Computed values

DFT (r2SCAN) predicts that ordered InP0.2As0.8 [#82] (3 GPa) has a mean atomic volume of 26.7 Å³ per atom.
PBEsol+D3(BJ) gives germanium(IV) oxide [#40] an effective mass of electrons of 0.49 m0.
DFT-LDA predicts that C6H10INPbS2 [#2] (remark: doubtful: it includes the strain energy of another functional's geometry) has a ΔEf of -0.26 eV/atom.
WC predicts that BiCa4S2Cl [#139] has a Debye temperature derived from elastic moduli of 312.3 K.
DFT (PBEsol) predicts that Be2KBO3Cl2 [#155] has a mean atomic volume of 16.3 Å³ per atom.
DFT-LDA predicts that Sr2GeO4 [I4/mmm] (remark: doubtful: it includes the strain energy of another functional's geometry) has a ΔEf of -2.82 eV/atom.
Experimentally, unstrained AlTi4N3 (P63/mmc) has a volume of 11.33 Å³/atom (diffraction). HSE12s gives 413 MAX phase AlTi4N3 (+2% biaxial strain parallel to (10-10)) a mean atomic volume of 11.3 Å³ per atom.
hybrid DFT (HSE06) predicts that PdZrGe [#186] has a lowest optical phonon frequency at Γ (imaginary shown as negative) of 103.9 cm⁻¹.
DFT (r2SCAN) gives LiTiPb2O6 [R3] a lattice parameter a of 5.451 Å, a unit-cell edge length c of 14.69 Å, a ρ of 7.448 g cm⁻³, a mean NN distance of 2.022 Å, a minimum distance from Pb to its nearest neighbors of 2.141 Å and a longest Pb–X distance (X = first-shell neighbor) of 2.355 Å.
r2SCAN+SOC predicts that Nb2Ti3V4 [P-3m1] (+1% biaxial strain in the (0001) plane) has a density of states N(E) averaged over approximately EF ± 0.2 eV of 1.136 states/eV per atom, a ΔE vs. the undeformed cell of 1.839 meV per atom and an average in-plane stress (tensile positive) of 1.773 GPa.
spline MEAM (force field) predicts that A15 wolfram (uniaxial strain ε = -1.5% along [110]) has a ΔE vs. the undeformed cell of 2.461 meV per atom and a uniaxial stress (+ tensile, − compressive) of -3.268 GPa.
SevenNet-0 (machine-learned potential) gives TaHfCrC3 [#44] a bulk modulus K of 263 GPa.